Calculated properties

When KYAg8 (C2/m) is calculated with GGA-PBE, the shortest center-to-vertex distance in the Y coordination polyhedron is 3.053 Å and the maximum distance from Y to its first-shell neighbors is 3.836 Å.
When Hf3SSe5 (No. 146) (+1% biaxial strain in the (0001) plane) is calculated with SCAN, the electron effective mass is 0.54 m_e.
We ran HSE06@PBE on Al4PAs3 (No. 25) (+3% biaxial strain in the (001) plane, other dimensions held) and found that its theoretical min. direct gap is 2.020 eV.
We ran GGA-PBE on K2NaCl3 (No. 164) (+2.4% biaxial strain in the (0001) plane, other dimensions held) and found that its mean in-plane stress σ_∥ (positive = tensile) is 0.904 GPa.
We ran GGA-PBE on caesium lead chloride (CsPbCl3) (No. 221) (on the lattice of CsPbBr3) and found that its minimum optical phonon frequency ω_min at the Γ point (imaginary modes negative) is -83.37 cm^-1.
When LiCaCuAl (F-43m) is calculated with SevenNet-l3i5 (machine-learned potential), the formation energy from the elements is -0.08 eV per atom.
We ran GGA-PBE on Ti2AgAl5 (P2) and found that its electronic density of states near the Fermi level (within about 0.2 eV) is 0.661 states/eV per atom.
When 2H-LiNbS2 (No. 194) (at 4 GPa) is calculated with GGA-PBE, the volumetric change is -4.392 %.
We ran PET-OMat-S (machine-learned potential) on LiFeC2O6 (R32) (+0.75% uniaxial strain along [0001]) and found that its strain energy is 0.210 meV per atom and its applied uniaxial stress (σ > 0 for tension) is 0.866 GPa.
We ran SevenNet-0 (machine-learned potential) on cubic zirconium oxide (No. 225) and found that its mean atomic volume is 11.4 Å³ per atom. In the lab, it shows a volume of 11.34 Å³/atom (diffraction).
When Li2ZrWO6 (No. 146) (-1.5% biaxial strain in the (0001) plane) is calculated with GGA-PBEsol, the strain perpendicular to the (0001) plane is 0.997 %.
When PbSnO2S (P4/mmm) is calculated with SevenNet-l3i5 (machine-learned potential), the G_H is 49.59 GPa, the Young's modulus (Voigt–Reuss–Hill average) is 126.9 GPa, the elastic stiffness c11 is 215.4 GPa, the elastic stiffness c12 is 83.96 GPa, the elastic stiffness c13 is 39.42 GPa and the elastic stiffness c33 is 141.2 GPa.
When cubic aluminium nitride (No. 216) (+1% biaxial strain in the (111) plane) is calculated with MEAM (force field), the strain energy is 2.399 meV per atom and the mean in-plane stress σ_∥ (positive = tensile) is 3.637 GPa.
We ran r2SCAN+SOC on tetragonal tungsten silicide and found that its electronic density of states near the Fermi level (within about 0.2 eV) is 0.071 states/eV per atom.
We ran GGA-PBE on Ni6GeSi (P4/mmm) (remark: doubtful) and found that its electronic density of states near the Fermi level (within about 0.2 eV) is 0.470 states/eV per atom.
When CdSnS2 (No. 99) is calculated with optB86b-vdW (remark: doubtful: it includes the strain energy of another functional's geometry), the formation energy from the elements is -0.39 eV per atom.
When La2AlLuO6 (No. 6) is calculated with SevenNet-0 (machine-learned potential), the formation energy from the elements is -3.37 eV per atom.
When Hf3Ti5Si8 (No. 6) (+0.5% biaxial strain in the (001) plane) is calculated with GGA-PBE, the strain energy is 0.648 meV per atom and the mean in-plane stress σ_∥ (positive = tensile) is 1.528 GPa.
We ran GGA-PBE on V6AlAs (No. 200) and found that its a-axis lattice constant is 4.781 Å, its mass per unit volume is 6.194 g/cm3 and its average nearest-neighbor distance is 2.439 Å.
We ran GGA-PBEsol on CaCo2ZrO6 (No. 155) (at 1.5 GPa) and found that its mean atomic volume is 9.5 Å³ per atom.
We ran LDA on scandium(III) nitride (ScN) (No. 194) and found that its mean atomic volume is 12.8 Å³ per atom. In the lab, ScN (Fm-3m) shows a volume of 10.94 Å³/atom (diffraction).
When Zr2InS3 (No. 164) (at 0.5 GPa) is calculated with PBE+rVV10L, the electronic density of states near the Fermi level (within about 0.2 eV) is 0.470 states/eV per atom.
When Ba4Y2Co6O13 (Fmmm) is calculated with PBE+U, the formation energy from the elements is -2.34 eV per atom.
We ran LAK on BaPbZr2O6 (Pmm2) (+2% biaxial strain in the (001) plane) (remark: doubtful) and found that its harmonic mean of the directional hole effective masses is 1.734 m_e.
We ran GGA-PBE on RuW2NbO8 (Cmmm) (at 12 GPa) (remark: doubtful) and found that its electronic density of states near the Fermi level (within about 0.4 eV) is 0.299 states/eV per atom.
We ran GGA-PBE on BaSrRu2O6 (No. 38) (-0.5% biaxial strain in the (010) plane) and found that its mean atomic volume is 13.0 Å³ per atom.
We ran rev-vdW-DF2 on Sn4C3Ge (R3m) and found that its mean atomic volume is 19.0 Å³ per atom.
We ran GGA-PBEsol on a free-standing 2D crystal of AsVSe4 (on the lattice of AsNbSe4) (remark: doubtful) and found that its E_vac − E_F is 5.27 eV.
We ran vdW-DF-cx on SbB2N3 (No. 42) and found that its electronic density of states near the Fermi level (within about 0.2 eV) is 0.080 states/eV per atom.
When IrIn2 (No. 70) (-0.8% biaxial strain in the (010) plane) is calculated with GGA-PBE, the a-axis lattice constant is 5.365 Å, the unit-cell edge length b is 10.04 Å, the c lattice constant is 18.14 Å, the mass per unit volume is 11.47 g/cm3, the average nearest-neighbor distance is 2.750 Å and the shortest center-to-vertex distance in the Ir coordination polyhedron is 2.723 Å.
We ran MACE-MPA-0 (machine-learned potential) on SrSnZr2O6 (No. 25) (remark: without LO-TO splitting) and found that its highest optical phonon frequency at Γ is 701 cm^-1.
When Ga2AsSb (No. 160) is calculated with r2SCAN+rVV10 (remark: doubtful), the electronic density of states near the Fermi level (within about 0.2 eV) is 0.018 states/eV per atom.